When La3BiO2S4 (P21/m) is calculated with G0W0 with spin-orbit coupling, the theoretical E_gap is 2.7 eV.

We ran r²SCANh on K7SmIrTa7O24 (P1) (remark: 4f moments left out) and found that its magnetic moment per atom is 0.0 μB per atom.

When a (101)-oriented surface of BaSrCaH4F2 (I4mm) is calculated with r2SCAN, the surface formation energy is 0.4 J m⁻².

We ran r2SCAN on TaRe2C2 (P63/mmc) (rich: C) and found that its surface energy γ of the lowest-energy face in its most stable termination at the carbon-rich limit is 3.26 J m⁻² and its work function of the most stable termination of the lowest-energy surface in the C-rich limit is 4.91 eV.

When Ti2TaAl2C2 (R-3m) is calculated with r2SCAN, the V/N is 14 Å3/atom.

When K2Ba6Ge4Te5 (C2) is calculated with r²SCAN+rVV10, the magnetic moment per atom is 0.0 μB per atom.

We ran r2SCAN on GeSe (P213) and found that its theoretical smallest valence-to-conduction band separation at the same k-point is 1.38 eV. Experimentally, GeSe (Pnma) has a smallest direct gap of 1.15 eV (single crystal, room-temperature absorption).

We ran r2SCAN on Co4GeP3 (P21/m) and found that its formation energy is -0.4 eV atom⁻¹.

When Ni31FeO32 (Pm-3m) is calculated with r²SCAN+U, the largest atomic magnetic moment is 3.43 μ_B, the μ_0M is 0.04 T and the energy advantage of parallel spin alignment over the best alternative arrangement is -107.4 meV per magnetic atom.

We ran r2SCAN on a (10-10)-oriented surface of YNi4Ge (P6222) (remark: on the Y3Ni2Ge side of (10−10), N next to Ni and Y, H to Ni) and found that its r2SCAN NH3* dissociation barrier is 0.55 eV.

When Ta7Nb2Cd3P6S6 (P-62m) is calculated with PBEsol, the formation energy is -1.0 eV atom⁻¹.

When NbPd2Pt (Pmn21) is calculated with r2SCAN, the elastic shear modulus is 83 GPa and the Young modulus is 223 GPa.